Calculated properties

Within PET-OMAD-S (machine-learned potential), tetragonal LaVO$_{4}$ in No. 141 is found to have a shear modulus (Hill average) of 30.04 GPa, a Young's modulus (Hill average) of 77.26 GPa, an elastic constant C11 of 104.0 GPa, an elastic constant C12 of 4.02 GPa, an elastic constant C13 of 44.27 GPa and an elastic constant C33 of 207.9 GPa. Cs3KRb2Au3F3 in Cm was studied in r2SCAN meta-GGA, where its lowest optical phonon at the zone centre (negative if imaginary) equals 25.31 cm⁻¹, its mean electronic relative permittivity equals 3.936 and its long-wavelength refractive index (mean over directions) equals 1.984. Within HISS, cubic zirconium tin oxide (Zr$_{3}$SnO) in No. 221 (remark: without LO-TO splitting) is found to have a highest zone-center phonon frequency of 474 cm⁻¹. orthorhombic Ag$_{2}$ZnSiSe$_{4}$ in No. 31 was studied in DFT (PBEsol), where its bulk modulus equals 59 GPa. K2HfTeO6 in Fm-3m (+2.4% uniaxial strain along [001]) was studied in r2SCAN+D3(BJ), where its volume equals 12.9 Å³ per atom. trigonal VMoSi$_{2}$C$_{4}$ in No. 156 was studied in DFT (PBEsol) (remark: doubtful), where its resistivity from phonons at 300 K (in the basal plane) equals 300.9 μΩ cm, its resistivity from phonons at 300 K (along c) equals 220.4 μΩ cm, its electron-phonon coupling constant λ equals 1.978 and its electrons' mean free path at 300 K equals 0.837 nm. trigonal potassium lutetium selenide (KLuSe$_{2}$) in No. 164 ((10-10) plane strained biaxially by +2%) was studied in HSE06 hybrid DFT, where its calculated smallest direct gap equals 3.212 eV. Within r2SCAN meta-GGA, tetragonal rubidium magnesium tin selenide (Rb$_{2}$MgSnSe$_{4}$) in No. 82 is found to have a hole mass (harmonic mean over directions) of 0.832 m_e. orthorhombic In$_{4}$GaBP$_{6}$ in No. 21 was studied in DFT (PBEsol), where its lowest optical phonon at the zone centre (negative if imaginary) equals 60.51 cm⁻¹, its mean lattice thermal conductivity at 300 K equals 16.60 W/(m K) and its mean lattice thermal conductivity at 300 K with a single isotope of each element equals 16.71 W/(m K). monoclinic K$_{2}$GeBr$_{4}$ in No. 12 (in the unit cell of K$_{2}$SnBr$_{4}$) was studied in rev-vdW-DF2 (remark: doubtful: it relaxed to a cell whose proportions differ from the given one's by over 8%; without LO-TO splitting), where its highest zone-center phonon frequency equals 139 cm⁻¹. Within GFN1-xTB (tight binding), hexagonal ordered Si$_{0.5}$Sn$_{0.5}$ in No. 186 ((0001) plane strained biaxially by -1.5%) is found to have a lowest optical phonon at the zone centre (negative if imaginary) of 25.86 cm⁻¹. Within DFT (PBEsol), tetragonal ordered Ga$_{0.8}$Al$_{0.2}$N in No. 82 is found to have a formation energy of -0.76 eV per atom. K2RbTlI4 in P2/m was studied in DFT (PBEsol) (remark: doubtful), where its hole mass (harmonic mean over directions) equals 1.977 m_e. Within r2SCAN meta-GGA, orthorhombic ordered Cd$_{0.25}$Zn$_{0.75}$S in No. 38 ((001) plane strained biaxially by -0.8%) (remark: without LO-TO splitting) is found to have a highest zone-center phonon frequency of 337 cm⁻¹. rhombohedral Nb-W-Al compound Nb$_{2}$W$_{3}$Al in No. 166 was studied in DFT (PBEsol), where its lowest optical phonon at the zone centre (negative if imaginary) equals 103.7 cm⁻¹, its resistivity from phonons at 300 K (in the basal plane) equals 19.19 μΩ cm, its resistivity from phonons at 300 K (along c) equals 19.77 μΩ cm, its electron-phonon coupling constant λ equals 0.307 and its electrons' mean free path at 300 K equals 7.098 nm. trigonal Ba$_{3}$SrTaNbO$_{9}$ in No. 156 was studied in DFT (PBEsol) (remark: doubtful: the cell and its end members may not have kept one structure), where its energy of mixing from Ba3SrTa2O9 and Ba3SrNb2O9 in the P-3m1 structure equals -0.138 meV/atom. Within MS-B86bl, tetragonal iron aluminum silicide (Fe$_{2}$AlSi) in No. 123 ((100) plane strained biaxially by -3.6%) is found to have a volume of 10.4 Å³ per atom. Within HISS+SOC, tetragonal cesium copper carbide (CsCuC$_{2}$) in No. 123 (remark: without LO-TO splitting) is found to have a highest zone-center phonon frequency of 2090 cm⁻¹. In experiments on CsCuC2 (P42/mmc), the highest zone-centre phonon is 1945 cm⁻¹ (powder, Raman). Within DFT (PBEsol), hcp Ru in No. 194 (+3% axial strain in the [11-20] direction) is found to have a volume of 13.5 Å³ per atom. Experiment gives unstrained Ru (P63/mmc) a volume of 13.57 Å³/atom (diffraction). Within r2SCAN meta-GGA, wurtzite MgO in No. 186 is found to have a highest zone-centre vibration of the computed cell of 570.6 cm⁻¹. Within AM05, cubic Li-Ni compound LiNi$_{7}$ in No. 225 is found to have a net magnetic moment of 0.47 μB per atom. Within DFT (PBEsol), AgHg2InSeS3 in Cm is found to have a shear modulus (Hill average) of 15.47 GPa, a Young's modulus (Hill average) of 42.63 GPa, a highest zone-centre vibration of the computed cell of 294.7 cm⁻¹, an energy of mixing from AgHg2InS4 and AgHg2InSe4 in the I-42m structure of 1.907 meV/atom, a Poisson's ratio (Hill average) of 0.378 and a longitudinal speed of sound in a polycrystal of 3.474 km/s. Within r2SCAN meta-GGA, monoclinic strontium cadmium oxide (SrCd$_{5}$O$_{6}$) in No. 12 (remark: doubtful) is found to have a hole mass (harmonic mean over directions) of 0.966 m_e. Cd2Hg2SeSTe2 in No. 6 was studied in BEEF-vdW, where its highest zone-centre vibration of the computed cell equals 225.5 cm⁻¹ and its energy of mixing from CdHgSeTe and CdHgSTe in the Pm structure equals 4.682 meV/atom. Within r2SCAN+D3(BJ), rhombohedral potassium aluminum bismuth oxide (KAl$_{2}$BiO$_{6}$) in No. 146 (8 GPa) is found to have a volume of 10.4 Å³ per atom. C in Fd-3m (+2.4% uniaxial strain along [111]) was studied in DFT-LDA (remark: without LO-TO splitting), where its highest zone-center phonon frequency equals 1315 cm⁻¹. In the lab, unstrained C (diamond, Fd-3m) shows a highest zone-centre phonon of 1332 cm⁻¹ (single crystal, Raman). AlIn6GaN8 in P3m1 was studied in HSE06 hybrid DFT, where its calculated smallest direct gap equals 1.089 eV. Within MACE-MPA-0 (machine-learned potential), Ni4GeSi in P4/mmm (remark: doubtful: it relaxed to a cell whose proportions differ from the given one's by over 8%) is found to have a volume of 13.1 Å³ per atom. Within PET-MAD-S 1.6 (machine-learned potential), CaYAuTe3 in Cmcm is found to have a volume of 29.2 Å³ per atom. trigonal sodium lithium zinc sulfide (NaLiZnS$_{2}$) in No. 156 was studied in r2SCAN0, where its calculated smallest direct gap equals 4.093 eV. Measurements on NaLiZnS2 (alloy, P-3m1) find a band gap of 3.41 eV (UV-Vis transmission). orthorhombic lanthanum zirconium scandium germanide (La$_{2}$ZrScGe$_{2}$) in No. 71 was studied in HSE06 hybrid DFT, where its volume equals 25.9 Å³ per atom. trigonal ordered WS$_{1.5}$Te$_{0.5}$ in No. 156 (+2% strain along the [11-20] axis, no transverse cell relaxation) was studied in vdW-DF2, where its energy relative to the unstrained cell equals 4.353 meV/atom and its uniaxial stress, positive in tension equals 2.967 GPa.